DFT results

rock-salt CrN in Fm-3m
functional: GGA-PBE
remark: not the ground state
bulk modulus: 206 GPa
experiment: bulk modulus = 257 GPa (powder, 300 K, synchrotron X-ray diffraction in a large-volume press)

W3MoS4Te4 in P3m1
functional: r2SCAN+D3(BJ)
volume: 21.2 Å³/atom

orthorhombic Ba3Zr2SnO9 in Cmmm
functional: GGA-PBE
remark: doubtful
mean electron effective mass: 0.66 m_e

monoclinic Ta4VC5 in C2/m, at 9 GPa
functional: SCAN
density of states within about 0.2 eV of the Fermi level: 0.324 states/eV per atom